DFT (r2SCAN) gives Lu2ScAlO6 (I4/m) a cell parameter a of 5.369 Å, a cell length c of 7.602 Å, a volumetric mass density of 7.847 g/cm³, a mean nearest-neighbour (NN) spacing of 1.967 Å, a shortest O nearest-neighbour distance of 1.813 Å and a maximum distance from O to its first-shell neighbors of 2.311 Å.

DFT-PBE predicts that Ti3Nb2CN4 (R3m) has a computed band gap E_g of 0.00 eV.

GFN1-xTB (tight binding) predicts that GeSi3 (Fmm2) (+2% biaxial strain in the (100) plane) has an energy difference ΔE with respect to the unstrained lattice of 7.751 meV per atom and a mean biaxial stress (tension positive) of 2.571 GPa.

DFT (r2SCAN) predicts that TiNbN2 (P-6m2) (4 GPa) has a lowest optical phonon frequency at Γ (imaginary shown as negative) of 199.1 cm-1.

DFT-PBE gives Li9Sn4 (P63/mmc) (-0.8% biaxial strain in the (0001) plane) a computed band gap E_g of 0.00 eV.

DFT-PBE predicts that aluminum tantalate (P-4m2) has a V/N of 10.0 A^3/atom. When AlTaO4 (C2/m) is measured, the volume is 11.73 Å³/atom (diffraction).

PET-OMat-S (machine-learned potential) predicts that a two-dimensional crystal of SnSSe has a mean 2D Young's modulus of 55.82 N/m.

WC gives NaLiAl2O4 (Pc) (remark: doubtful: it includes the strain energy of another functional's geometry) a formation energy of -2.68 eV per atom.

DFT-PBEsol gives ReSTe (R3m) (remark: doubtful: it includes the strain energy of another functional's geometry) a formation energy of -0.07 eV per atom.

DFT-PBEsol gives NaZnF3 (Pnma) (-1.5% biaxial strain in the (001) plane) a V/N of 11.5 A^3/atom. When unstrained NaZnF3 (Pnma) is measured, the volume is 11.72 Å³/atom (293 K, diffraction).

GFN1-xTB (tight binding) predicts that Nb2WMoSe8 (Pmm2) (ε_biax = +0.5% in the (010) plane) has an average DOS within approximately ±0.4 eV of the Fermi level of 0.608 states/eV per atom, an energy difference ΔE with respect to the unstrained lattice of 0.448 meV per atom and a mean biaxial stress (tension positive) of 0.605 GPa.

optB88-vdW predicts that IrCuAl6 (P-6m2) (3 GPa) has a V/N of 15.3 A^3/atom.

PET-OMat-S (machine-learned potential) predicts that SnGeSb2Te5 (Cm) (+2% [001] uniaxial strain) has a V/N of 34.2 A^3/atom.

PET-OMat-S (machine-learned potential) gives Hf4Ta3 (Imm2) a V/N of 20.6 A^3/atom.

DFT (LDA) gives wurtzite indium antimonide (P63mc) (ε_biax = -1.5% in the (0001) plane) a lowest optical phonon frequency at Γ (imaginary shown as negative) of 27.76 cm-1.

PBE0@PBE predicts that Si2CN4 (Aea2) (+2.4% biaxial strain in the (001) plane) has a computed band gap E_g of 6.45 eV.

rev-vdW-DF2 predicts that SnHfO3 (R-3) (ε_biax = -1.5% in the (0001) plane) has an electron effective mass m* of 0.97 mₑ.

DFT (r2SCAN) gives Fe2GaN3 (Imm2) ((100) in-plane biaxial strain of +2.4%, no out-of-plane cell relaxation) an average DOS within approximately ±0.2 eV of the Fermi level of 0.506 states/eV per atom.

DFT-PBE predicts that ordered Hf0.5Ti0.5Se2 (P21/m) (P21/m configuration, 25% heteroatomic pairs) has a V/N of 22.2 A^3/atom.

DFT-PBE predicts that Lu5NiPb3 (P63/mcm) has a net magnetic moment μ of 0.00 μ_B/atom.

PET-MAD-S 1.6 (machine-learned potential) gives NaAg4Cl5 (C2/m) a K_0 of 42 GPa.

DFT-PBEsol predicts that CaInAs (P-62m) has an electronic density of states at the Fermi level N(E_F) of 0.525 states/eV per atom.

DFT-PBEsol gives a two-dimensional crystal of NiClI a largest local spin magnetic moment μ_spin of 1.301 Bohr magnetons.

DFT-PBE predicts that LaZnTl (P63/mmc) has a formation energy of -0.30 eV per atom.

DFT-PBE gives TbV4Al8 (I4/mmm) a cell parameter a of 9.103 Å and a cell length c of 5.227 Å.

PW91 predicts that ZrO2 (P42/nmc) (+2% uniaxial strain along [001]) has a computed band gap E_g of 4.08 eV. In experiments on unstrained ZrO2 (tetragonal, P42/nmc), the band gap is 5.8 eV.

HSE06@PBE gives ordered Sn0.25Si0.75 (P-4m2) (+0.75% [110] uniaxial strain) a computed minimum direct band gap of 0.996 eV.

CHGNet 0.3.0 (machine-learned potential) predicts that tungsten diphosphide (Cmc21) (ε_biax = +0.5% in the (100) plane) has an energy difference ΔE with respect to the unstrained lattice of 0.194 meV per atom and a mean biaxial stress (tension positive) of 0.349 GPa.

MACE-MPA-0 (machine-learned potential) gives baddeleyite-type NbNO (ε_biax = +1.5% in the (001) plane) an energy difference ΔE with respect to the unstrained lattice of 5.784 meV per atom and a mean biaxial stress (tension positive) of 5.470 GPa.

DFT-PBE gives LaBiAl2O6 (R32) a volumetric mass density of 7.430 g/cm³, a mean nearest-neighbour (NN) spacing of 2.028 Å, a cell parameter a of 5.414 Å, a cell length c of 13.15 Å and an average distance from the Bi site to its 3 nearest neighbors of 2.413 Å.

vdW-DF-cx gives AlB5P6 (Amm2) a computed band gap E_g of 0.00 eV.

DFT-PBE predicts that rocksalt titanium nitride (12 GPa) has a V/N of 9.2 A^3/atom. Measurements on TiN (Fm-3m) at ambient pressure find a volume of 9.49 Å³/atom (diffraction).